Computed values

altaite (PbTe) by r²SCAN0 (remark: negative for an imaginary frequency, so the structure is unstable in this method; without LO-TO splitting) -> highest-frequency Γ mode without LO–TO splitting -28 1/cm; vs experiment: highest zone-centre phonon = 18 cm⁻¹ (rock salt, 5 K, optical spectroscopy)
3R-LaCuO2 by r2SCAN (remark: without LO-TO splitting) -> highest-frequency Γ mode without LO–TO splitting 651 1/cm; vs experiment: highest zone-centre phonon = 652 cm⁻¹ (3-layer polytype, powder, Raman)